Simulation summary

Na3B2Ta2NbO12 (Amm2)
functional: DFT (r2SCAN)
computed minimum direct band gap: 2.837 eV

ordered NiGe0.25Si0.75 (R3), -0.5% (0001) biaxial strain
functional: DFT (r2SCAN)
cell volume per atom: 11.5 Å3/atom

ordered Mg0.6Cd0.4O (Immm), +1% (001) biaxial strain
functional: DFT (PBE)
harmonic mean of the directional hole effective masses: 1.587 m₀

WNbTa2Se8 (P-1)
functional: DFT (PBEsol)
N(E) within ~0.4 eV of EF: 0.625 states/eV per atom

Mg3F2Br4 (I4/mmm)
functional: DFT (PBEsol)
cell volume per atom: 25.1 Å3/atom

Al3In2P2As3 (R3m), -1.5% (11-20) biaxial strain
functional: DFT (PBEsol)
average electron effective mass: 0.37 m₀

Sr2CuWO6 (I4/m), at 10 GPa
functional: DFT (PBE)
cell volume per atom: 12.0 Å3/atom
experiment: Sr2CuWO6 (I4/m) at ambient pressure: volume = 12.32 Å³/atom (diffraction)

Sn2Pd3Ag3 (Pm), at the lattice parameters of Ag3Cu3Sn2
functional: revPBE
computed energy gap: 0.00 eV

VN (P6_3mc), +1% (0001) biaxial strain
functional: SCAN
electronic density of states at the Fermi level N(EF): 0.477 states/eV per atom
mean Fermi velocity ⟨vF⟩: 2.448 10⁵ m/s

W4Se7S (Cm), -3% biaxial strain in the (001) plane
functional: GFN1-xTB (tight binding)
harmonic mean of the directional hole effective masses: 0.638 m₀
ΔE vs. the undeformed cell: 16.56 meV per atom
⟨σ∥⟩ (tension positive): -5.316 GPa

SnSSe, 2D slab, at the lattice parameters of WSSe
functional: DFT (PBE)
remark: doubtful
E_vac − EF: 5.50 eV

ordered Ga0.5Al0.5N (Pmc2_1), -3% strain along the [010] axis, no transverse cell relaxation
functional: CHGNet 0.3.0 (machine-learned potential)
ΔE vs. the undeformed cell: 9.470 meV per atom
uniaxial stress σ (positive in tension): -8.902 GPa